At the r²SCAN level, a neutral H interstitial in Ca3GeO [Imma] (30-atom cell, from the pure elements) shows an E$_{f}$ of 0.68 eV.
At the r²SCAN+rVV10 level, a neutral Sc-on-Li antisite in LiCoSc2 [Fm-3m] (32-atom cell) shows a density of states within about 0.4 eV of the Fermi energy of 0.632 states/eV per atom.
According to GGA-PBEsol, the point defect $\mathrm{S_{Cl}}$ in a sheet of ClZr (25% S) (remark: doubtful) has a WF of 5.37 eV.
According to r²SCAN+rVV10, a sheet of BiSbSe3 [R3m] (3 layers) (remark: doubtful) has an ionization energy of 5.35 eV.
According to GGA-PBE, the point defect $\mathrm{Fe_{Mn}}$ in a sheet of Ga$_{2}$MnS$_{4}$ (1 in 4) has a unit cell dimension a of 3.713 angstrom, a geometric thickness (center to center of the outermost atoms) of 9.185 angstrom, an average distance from the dopant site to its 4 nearest neighbors of 2.286 angstrom and a ΔA$_{atom}$/A$_{atom}$ of -1.031 %.
At the HSE06@PBE level, the (11-20) surface of Al3SbAs2 [P3m1] (4.2 Å film) shows a conduction band minimum below the vacuum level of 3.40 eV.
At the GGA-PBEsol level, Al$_{2}$LaO$_{6}$Y [R32, rhombohedral] shows a relative permittivity ε$_{r}$ (electronic contribution, averaged over directions) of 4.498, a n$_{∞}$ (orientational average) of 2.121 and a double refraction (n$_{e}$ − n$_{o}$) of -0.038.
At the HSE06 level, MgO$_{3}$Zn$_{2}$ [Imm2, orthorhombic] shows a calculated width of the largest electronic gap close to E$_{F}$ of 3.059 eV and a calculated HOMO-LUMO gap of 3.059 eV. Measurements on MgO3Zn2 (alloy, P63mc) find a band gap of 3.99 eV (film, optical transmission).
According to LDA, the point defect $\mathrm{Cd_{In}}$ (site 2 of 3) in As$_{2}$GaIn$_{3}$P$_{2}$ [P1, triclinic] (1 in 12) has a calculated HOMO-LUMO gap of 0.000 eV.
At the GGA-PBEsol level, an atomically thin sheet of AsIRh [P3m1, trigonal] (1 layer) (remark: doubtful: it includes the strain energy of another functional's geometry) shows a formation enthalpy of -0.15 eV/atom.
According to r²SCAN, the point defect $\mathrm{C_{N}}$ (site 1 of 6) in AlIn$_{5}$N$_{6}$ [P3m1, trigonal] (1 in 18) has a unit cell dimension a of 3.471 angstrom, a lattice parameter c of 17.04 angstrom, an average distance from the dopant site to its 4 nearest neighbors of 2.158 angstrom and a relative change in volume per atom of 0.414 %.
According to LDA, a sheet of NbWTe4 [Cm] (3 layers) has a density of states within about 0.2 eV of the Fermi energy of 0.554 states/eV per atom.